## Sn3SSe2(10-10) slab in P-3m1, 14.4 Å film
DFT (PBEsol) results
electron affinity: 4.3 eV

## MoVS2Te2 in P3m1
DFT-LDA results
density of states within about 0.4 eV of the Fermi energy: 0.408 states/eV per atom
spin polarization around the Fermi energy: -17.76 %
maximum local spin moment: 0.565 μ_B

## PdCdHgAl in Pm
MACE-MPA-0 (machine-learned potential) results
incompressibility: 53 GPa

## Mg2Zn3O5 in Imm2, Cu_Mg, 1 in 6
r2SCAN meta-GGA results
total magnetic moment per cell: 1 μ_B
maximum local spin moment: 0.653 μ_B

## In4Sb3N in P-43m
rev-vdW-DF2 results
density of states within about 0.4 eV of the Fermi energy: 0.442 states/eV per atom

## In4N3BrCl2 in Cm
revPBE results
remark: doubtful: it includes the strain energy of another functional's geometry
mixing energy relative to In4N3Cl3 and In4N3Br3 in the Cm structure: -1.947 meV per atom

## HfTi2C3 in P-3m1
r2SCAN meta-GGA results
density of states within about 0.4 eV of the Fermi energy: 0.137 states/eV per atom

## B2 TiRu in Pm-3m
PET-MAD-S 1.6 (machine-learned potential) results
formation enthalpy: -0.9 eV atom⁻¹
experiment: formation enthalpy = -154 kJ/mol, or -0.7981 eV/atom (calorimetry)

## WCrSi4 in C2/m
DFT-LDA results
density of states within about 0.4 eV of the Fermi energy: 0.185 states/eV per atom

## ScGeBiTe4 in R3m
r2SCAN+rVV10 results
formation enthalpy: -0.6 eV atom⁻¹

## WSSe in P-3m1, atomically thin sheet, 2 layers
PBE+D3(BJ) results
ionization energy: 5.6 eV

## TiMoN2(10-10) slab in P-3m1, 9.7 Å film
PET-OMat-S (machine-learned potential) results
γ_surf: 1.5 J/m^2